Computed values

ScInN2 [P4/mmm], (110) surface, 4.6 Å film by PBE (remark: doubtful: it includes the strain energy of another functional's geometry) → surface energy 0.78 J/m²
Cu$_{3}$Zr$_{2}$Zn [P$\bar{3}$m1] by PBEsol → density 7.866 g/cm³, mean distance to the nearest neighbour 2.646 Å, lattice constant a 4.417 Å, lattice constant c 5.478 Å, mean distance from Zr to its 8 nearest neighbours 2.707 Å, mean distance from Zn to its 8 nearest neighbours 2.767 Å
rock-salt MgS (001), 12.9 Å thick layer by PBEsol → ionization potential 5.50 eV
orthorhombic perovskite SrSnO$_{3}$ (001) [Pnma], 5.8 Å thick layer by PBE → ionization potential 5.23 eV [lab value: SrSnO3 (Pnma): ionisation energy = 7.923 eV (film, 11 nm, in situ UPS)]
Al$_{3}$PSb$_{2}$ [Imm2] by PBE0 → calculated widest gap near the Fermi level 2.247 eV, calculated gap between filled and empty levels 2.247 eV
Mg$_{2}$CdZn$_{3}$O$_{6}$ [P3m1], N-for-O substitution (site 3 of 6), 1 out of 18 by PBE → lattice constant a 3.336 Å, lattice constant c 16.29 Å, mean distance from the doped site to its 4 nearest neighbours 2.043 Å, change in volume per atom 0.592 %
W$_{3}$MoSi$_{8}$ [C2/m], neutral W vacancy (site 1 of 2), relative to the pure elements, supercell of 36 atoms by RPBE (remark: doubtful: it includes the strain energy of another functional's geometry) → formation energy 2.79 eV
HfSnSe$_{2}$Te$_{2}$ [Pm], two-dimensional structure, 1 monolayer by r²SCAN+D3(BJ) → mean distance to the nearest neighbour 2.737 Å, height between the outermost atoms 3.509 Å, lattice constant a 3.828 Å, lattice constant b 6.985 Å
WGeSi [I4mm], neutral N in an interstitial position, simulation box of 27 atoms by PBE → density of states within about 0.4 eV of the Fermi level 0.204 states/eV per atom
GaAs [Cmc2$_{1}$], Te-for-As substitution, (10$\bar{1}$0)-oriented, in-plane biaxial strain of +1%, 1 of 16 sites doped by PBEsol → lattice constant a 4.028 Å, lattice constant b 6.944 Å, lattice constant c 6.640 Å, mean distance from the doped site to its 4 nearest neighbours 2.692 Å, change in volume per atom 1.098 %
CaAg (001) [Cmcm], 7.0 Å thick layer by MACE-MPA-0 (machine-learned potential) → surface energy 0.58 J/m²
Cs$_{2}$Os$_{4}$O$_{11}$N [P1], small pair separation by PBEsol → density of states within about 0.4 eV of the Fermi level 0.511 states/eV per atom, interaction energy of the pair (negative for attraction) 0.245 eV